C2H6N4Se2 (P2_1/c), at 3 GPa / r²SCAN+D3(BJ)-ATM / average volume per atom: 10.1 Å^3/atom
Fe3 Ni5 (Cmmm) / SevenNet-l3i5 (machine-learned potential) / average volume per atom: 11.1 Å^3/atom
Ca1 H6 Ir1 Na1 (P4/nmm), +0.8% biaxial strain in the (001) plane / HSE06 hybrid DFT / average volume per atom: 10.8 Å^3/atom
C3H6N10O3 (P1), at 8 GPa / MACE-MPA-0+D3(BJ) (machine-learned potential) / average volume per atom: 8.3 Å^3/atom; vs measured: C3H6N10O3 (P1) at ambient pressure: volume = 9.53 Å³/atom (296 K, diffraction)
Y2SnN (P63/mmc) / PET-MAD-S 1.6 (machine-learned potential) / average volume per atom: 20.7 Å^3/atom
Hf5Al2N3 (R-3m) / r2SCAN meta-GGA / average volume per atom: 14.8 Å^3/atom
MnPd8 (I4/mmm), -0.5% biaxial strain in the (110) plane / PET-OMat-S (machine-learned potential) / average volume per atom: 15.1 Å^3/atom
Ag1 Au4 Pd1 (C2/m) / DFT (PBEsol) / average volume per atom: 16.5 Å^3/atom
Al1 Au3 Bi1 Sb1 (P2_1/m) / MACE-MPA-0 (machine-learned potential) / average volume per atom: 22.7 Å^3/atom
3R-silver gallate, +1.6% uniaxial strain along [0001] / WC / average volume per atom: 12.2 Å^3/atom; vs measured: unstrained AgGaO2 (Pna21): volume = 13.59 Å³/atom (293 K, diffraction)
Kr (krypton) (Fm-3m) / r²SCAN+D3(BJ) / average volume per atom: 46.3 Å^3/atom
Mo3 Nb2 Ta1 (I4/mmm), I4/mmm order with 56% unlike pairs / PET-OMat-S (machine-learned potential) / average volume per atom: 16.9 Å^3/atom